Simulation summary

optB88-vdW run on ZrSe2 [R-3m, rhombohedral], -1.5% biaxial strain in the (0001) plane finished: volume = 26 Å³/atom
GGA-PBEsol run on Cu2Al5 [C2/m, monoclinic] finished: volume = 15 Å³/atom
GGA-PBEsol run on SrPd2SiSb [I4mm, tetragonal] finished: volume = 20 Å³/atom
r2SCAN+D3(BJ) run on DySBr [Pmmn, orthorhombic] finished: volume = 29 Å³/atom
SevenNet-0 (machine-learned potential) run on Ca4Zn [I4/mmm, tetragonal] finished: volume = 35 Å³/atom
optB88-vdW run on YVO4 [I41/amd] finished: volume = 14 Å³/atom [experiment: volume = 13.28 Å³/atom (diffraction)]
PET-OMat-S (machine-learned potential) run on CdPb4Te5 [I4/mmm, tetragonal] finished: volume = 34 Å³/atom
PET-OMat-S (machine-learned potential) run on CrPdFe3Ni [R3m, rhombohedral] finished: volume = 12 Å³/atom
Hartree-Fock run on CdHgZnSe3 [Cm, monoclinic] finished: volume = 29 Å³/atom
r2SCAN meta-GGA run on NbIr3 [Pm-3m, cubic] finished: volume = 15 Å³/atom [experiment: volume = 14.72 Å³/atom (diffraction)]
PET-OMat-S (machine-learned potential) run on KYS2 [P6_3/mmc, hexagonal] finished: volume = 26 Å³/atom [experiment: KYS2 (R-3m): volume = 25.54 Å³/atom (293 K, diffraction)]
PET-OMat-S (machine-learned potential) run on SrAu5Zn [I-4m2, tetragonal] finished: volume = 20 Å³/atom